LaCuOSe [P4/nmm] by r²SCAN+D3 => computed least direct gap 1.82 eV [expt.: band gap 2.8 eV (direct)]
orthorhombic IrSi by LAK => computed band gap 0.12 eV
Cu2CoSnS4 [I-42m] by PBE+D3 (remark: D3 may have made this false) => volume 18.9 Å³/atom [expt.: volume 19.63 Å³/atom (diffraction)]
tetragonal LaOCl [P4/nmm] by revPBE+D3 => formation energy -3.27 eV/atom [expt.: formation enthalpy -1028 kJ/mol (powder, 298 K, oxide melt drop solution calorimetry)]
Tl2Hg3S4 [C2/c] by PBE0 => computed least direct gap 3.29 eV
Ca3Cr2Si3O12 garnet by DFT-PBEsol => lattice constant a 11.969 Å [expt.: a = 11.97 Å (uvarovite)]
CuAs2O4 [P42/mbc] by r²SCANh, Reuss's bound, as under hydrostatic pressure => bulk modulus 31 GPa
spinel LiTi2O4 [Fd-3m] by r²SCAN+rVV10 => lattice constant a 8.365 Å [expt.: a = 8.405 Å (spinel, 300 K)]
BaEr2ZnO5 [Pnma] by DFT-PBE (remark: 4f levels left out) => computed least direct gap 3.09 eV
Cs3Cu2I5 [Pnma] by AM05 => formation energy -0.98 eV/atom
Ba3Ho2P4S16 [Pbcn], using the r²SCAN-relaxed structure by DD-RSH-CAM (remark: 4f levels left out) => computed least direct gap 4.15 eV
Na2SiO3 [Cmc21] by r²SCAN+D3 => lattice constant a 10.461 Å, lattice constant b 6.030 Å, lattice constant c 4.764 Å [expt.: a = 10.43, b = 6.02, c = 4.81 Å (diffraction, on the paper's own axes)]